First-principles data

## tetragonal Mo5Si3 in I4/mcm
a learned potential, Reuss's bound at 300 K, on a structure that the potential relaxed and DFT didn't results
Reuss bulk modulus at 300 K by a learned potential: 241.1 GPa
measured: bulk modulus = 242 GPa (single crystal, average of single-crystal elastic constants)

## AuPd in #166
a learned potential, Reuss's bound at 300 K, on a structure that the potential relaxed and DFT didn't results
Reuss bulk modulus at 300 K by a learned potential: 179.0 GPa

## delafossite silver gallate in #166
a learned potential, Reuss's bound at 300 K, on a structure that the potential relaxed and DFT didn't results
Reuss bulk modulus at 300 K by a learned potential: 153.7 GPa
measured: bulk modulus = 172 GPa (delafossite, powder, high-pressure X-ray diffraction)

## ZrHf3N4 in #221
a learned potential, Reuss's bound at 300 K, on a structure that the potential relaxed and DFT didn't results
Reuss bulk modulus at 300 K by a learned potential: 275.1 GPa

## NiScSi in #62
a learned potential, Reuss's bound at 300 K, on a structure that the potential relaxed and DFT didn't results
Reuss bulk modulus at 300 K by a learned potential: 134.3 GPa

## chalcopyrite zinc silicon diphosphide in #122
a learned potential, Reuss's bound at 300 K, on a structure that the potential relaxed and DFT didn't results
Reuss bulk modulus at 300 K by a learned potential: 93.2 GPa
measured: bulk modulus = 97.5 GPa (powder)